CrP3O9 (Cc): theory against experiment

### Volume
| source | value | notes |
|---|---|---|
| HSE06 | 12.33 Å³/atom | calculated |
| PBE+U | 14.13 Å³/atom | calculated |
| r2SCAN+U | 12.15 Å³/atom | calculated |
| r2SCAN+U+rVV10 | 11.93 Å³/atom | calculated |
| lab | 11.93 Å³/atom | diffraction |